Calculated properties

Formula; Symmetry; Theory; Volume [Å³ per atom]; measured
CsK3Cl4; Cmmm, no. 65; r2SCAN meta-GGA; 34.2; -
PtGe (platinum monogermanide); P2_13, no. 198; HSE06 hybrid DFT; 16.2; PtGe (Pnma): volume 16.14 Å³/atom (diffraction)
Th3P4-type zirconium(IV) nitride; -; r2SCAN meta-GGA; 11.1; volume 10.94 Å³/atom (diffraction)
NaTaF6 (sodium hexafluorotantalate); Fm-3m, no. 225; HSE06 hybrid DFT; 18.6; -